Calculated properties

Experiment gives unstrained Fe2O3 (α, R-3c) a band gap of 2.2 eV (pure). We ran PBEsol+DMFT on post-perovskite ferric oxide in Cmcm (biaxially strained by -0.8% in the (001) plane) and found that its calculated band gap is 3.3 eV. We ran GGA-PBEsol on AlBe2GaN6Si2 in P1 and found that its volume is 9 Å³ per atom. When Cd2SeTe in P3m1 (biaxially strained by +3% in the (11-20) plane) is calculated with r2SCAN meta-GGA, the energy relative to the unstrained cell is 11.37 meV/atom and the mean in-plane stress, positive in tension is 2.033 GPa. When CrRuP in Pnma (+0.8% biaxial strain in the (001) plane) is calculated with GGA-PBEsol (remark: doubtful: the gap is so narrow that the bands may be crossed or inverted), the calculated smallest direct gap is 0.256 eV. We ran HSE06 hybrid DFT on AlInS4Sr in P4/nbm and found that its calculated smallest direct gap is 3.610 eV and its hole mass (harmonic mean over directions) is 1.039 m_e. We ran RPA@r2SCAN on Cu2In in I4/mmm and found that its energy relative to the P63/mmc structure is -17.61 meV/atom. We ran r2SCAN meta-GGA on Pb3SnCd2Te6 in P-3m1 (P-3m1 order with 17% unlike pairs) and found that its energy relative to the P3m1 order is 0.024 meV/atom. We ran GFN1-xTB (tight binding) on RuW11 in Immm and found that its volume is 17 Å³ per atom. We ran MS0 on BiMg2O6Sc in R3 and found that its hole mass (harmonic mean over directions) is 2.429 m_e. In the lab, FeAsO4 (P21/c) at ambient pressure shows a volume of 12.36 Å³/atom (diffraction). When ferric arsenate in I41/a (external pressure of 6 GPa) is calculated with SevenNet-l3i5 (machine-learned potential), the volume is 10 Å³ per atom. We ran N12-SX on Ga4Al2As3Sb3 in P3m1 (-3% biaxial strain in the (0001) plane) and found that its calculated smallest direct gap is 0.580 eV. When lead oxalate in C2/c is calculated with r2SCAN+rVV10, the mean distance from the Pb site to its 4 nearest neighbours is 2.494 Å.